First-principles data

Ba2Fe2O5 (C2/c) by r²SCAN → energy of formation -2.27 eV/atom
U₆Si₅ (C2/m, monoclinic) by r²SCAN → calculated band gap 0.00 eV
NaSi₂BO₆ (C2, monoclinic) by DD-r2SCANH → calculated band gap 9.54 eV
SrGd₂Fe₂O₇ (I4/mmm, tetragonal) by r2SCAN+U → energy of formation -2.85 eV/atom
Ba2AsF (I-42d) by r2SCAN+rVV10 → net moment 0.00 μB/atom
Na₃Cr₄O₁₂ (R3, rhombohedral) by r²SCAN → density 2.69 g/cm³, energy above competing phases 32 meV/atom, cohesive energy 4.70 eV/atom
Ti5Se4S2Cl8 (P-1) by r2SCAN+rVV10 → density 3.02 g/cm³, energy above competing phases 28 meV/atom, cohesive energy 4.36 eV/atom
KNbB2O6 (Pmn21) by HSE → net moment 0.00 μB/atom
RbFeSe2 (C2/c) by r2SCAN+rVV10 → largest atomic moment 3.33 μB, magnetisation 0.00 T; vs experiment: ordered moment 2.66 μB (powder, for Fe, neutron diffraction)
Be₂Cr₃F₁₃ (R-3m, rhombohedral) by r2SCAN+U → energy of formation -3.17 eV/atom
K3Ac2Te4I (P21/m) by r2SCAN+rVV10 → density 4.13 g/cm³, cohesive energy 3.84 eV/atom
BaMgSn₂S₆ (P1, triclinic) by r2SCAN+rVV10 → density 3.78 g/cm³, energy above competing phases 83 meV/atom, cohesive energy 4.04 eV/atom
PdBeP (P-62m, hexagonal) by r²SCAN → calculated band gap 0.00 eV
Ca₆NiGaSn (Immm, orthorhombic) by r²SCAN → energy of formation -0.36 eV/atom
cubic perovskite rubidium niobate by r2SCANh → net moment 0.00 μB/atom
CeCoCu (Cmcm, orthorhombic) by r²SCAN → net moment 0.03 μB/atom